* Sc2TiAlN (space group P4/mmm): MS2 DOS near E_F (about ±0.2 eV) 0.674 states/eV per atom
* rhombohedral Al4C3 (space group R-3m, #166), under uniaxial strain of +1% in the [11-20] direction: DFT (r2SCAN) volume 11.5 Å3/atom [experiment: unstrained Al4C3 (R-3m): volume = 11.42 Å³/atom (diffraction)]
* NiCaSi2 (space group R-3m, #166): r2SCAN+rVV10 bulk resistivity × MFP, basal plane 13.72 10⁻¹⁶ Ω m², bulk resistivity × MFP, c direction 22.97 10⁻¹⁶ Ω m²
* Zr3Se4Te2 (space group P3m1, #156): rVV10 elastic stiffness coefficient c33 43.85 GPa, elastic stiffness coefficient c44 11.59 GPa, polycrystalline Poisson's ratio ν (Hill average) 0.244